DFT results

At the DFT-HSE06 level, BaTiSi2O7 [No. 100] shows a calculated bandgap energy of 5.25 eV.

According to Boltzmann equation in r2SCAN, CaCoN [No. 131] has a r2SCAN average phonon linewidth-to-frequency ratio at 300 K of 1.0 %.

According to r2SCAN, for the best-conducting or the mean polarisation, Ba5Bi6O18 [No. 150] has a lowest plasmon excitation energy (polarization-averaged or polarized along the best-conducting direction) of 1.68 eV.

At the Boltzmann equation in PET-MAD, on a structure that the potential relaxed and DFT didn't level, Cu2GeO3 [No. 8] (temperature: 300) shows a coherence fraction κC/κL at 300 K (MLIP, BTE) of 4.67 %, a relative contribution of four-phonon processes to the scattering of heat-carrying modes at 300 K, from the Boltzmann transport equation with a machine-learned potential of 16.0 %, a κ-weighted median phonon MFP (MLIP, BTE, 300 K) of 27.7 nm, a phonon thermal conductivity along a at 300 K from the BTE with MLIP force constants of 5.19 W/(m·K), a lattice thermal conductivity along the b axis at 300 K from the Boltzmann transport equation with a machine-learning potential of 4.87 W/(m·K) and a MLIP-based BTE lattice thermal conductivity along c at 300 K of 8.05 W/(m·K).

According to DFT-r2SCAN, TiTaNb4Sn2 [No. 115] has an enthalpy of formation of -0.21 eV/atom.

According to DFT-r2SCAN, Hf4GaC2 [No. 63] has a ρ of 12.21 g/cm3, a formation energy with respect to competing phases of 35 meV per atom, a cohesive energy of 7.10 eV/atom and a density of states at the Fermi level of 0.41 per eV per atom.

According to DFT-r2SCAN, LaCuO2 [P63/mmc] has a calculated minimum vertical gap between the valence and conduction bands of 2.76 eV.

At the DFT-r2SCAN level, Sn5Sb6 [No. 166] shows a compression modulus of 43 GPa.

According to DFT-HSE06, Ag3PTe4 [No. 31] has a magnetic moment per atom of 0.00 μ_B/atom.

According to DFT-HSE06, CaSnSe2 [No. 166] has a volume per atom of 27.2 Å3/atom.

According to DD-r2SCANH with spin-orbit coupling, scandium tellurate (Sc2TeO6) [No. 136] has an excess of the smallest direct bandgap over the fundamental bandgap at the DD-r2SCANH level of 0.00 eV.

At the r2SCAN with the gap of HSE06, with independent particles level, Mg5ZrTa2N8 [No. 8] shows an imaginary refractive index k of the film at 193 nm of 1.48 and an index of refraction of the film at 193 nm of 2.94.

At the DFT-r2SCAN level, Mg2TiTaWN5 [P63mc] shows a volume per atom of 9.9 Å3/atom.

According to DFT-r2SCAN, Be2Ge3O8 [No. 10] has a volume per atom of 9.1 Å3/atom.

At the DFT-r2SCAN level, ZnGaAlGeN4 [No. 82] shows a modulus of rigidity of 112 GPa and an E of 283 GPa.

According to derived from the Bethe-Salpeter equation (on r2SCAN's bands) and from G0W0 with the Bethe-Salpeter equation (from r2SCAN), (As2)(S6)2(As4O6)2 [No. 166] has a singlet–triplet splitting relative to the singlet energy of 39 %.

According to r2SCAN+rVV10, PbCuCrS3 [Pnma] (remark: the magnetic order is undecided) has a site magnetic moment (max.) of 2.75 μ_B, a μ_0M_s of 0.31 T and an energy change from FM to the most stable non-FM ordering of -0.7 meV per magnetic atom.

According to r2SCAN+rVV10, PbSe4 [No. 1] has a modulus of rigidity of 10 GPa and an E of 26 GPa.

At the r2SCAN+rVV10 level, MgTe [Pnnm] shows a volume per atom of 33.8 Å3/atom. Experimentally, MgTe (P63mc) has a volume of 33.00 Å³/atom (diffraction).

According to DFT-r2SCAN, In5ON4 [No. 164] has a ρ of 6.78 g/cm3, a formation energy with respect to competing phases of 66 meV per atom, a cohesive energy of 3.72 eV/atom and a density of states at the Fermi level of 0.28 per eV per atom.

At the HSE06+D3 level, Ga2TeSe2 [No. 59] shows a calculated bandgap energy of 0.50 eV.

According to r2SCAN+U, AgMnVO4 [No. 62] has a ρ of 5.26 g/cm3.

According to r2SCAN with the gap of HSE06, with independent particles, Sc2Hf5O13 [R3] has a largest principal refractive index in the long-wavelength limit of 2.08 and a Wemple–DiDomenico oscillator energy of 10.5 eV.

According to DFT-r2SCAN, SnSi2O6 [No. 15] has an enthalpy of formation of -2.59 eV/atom.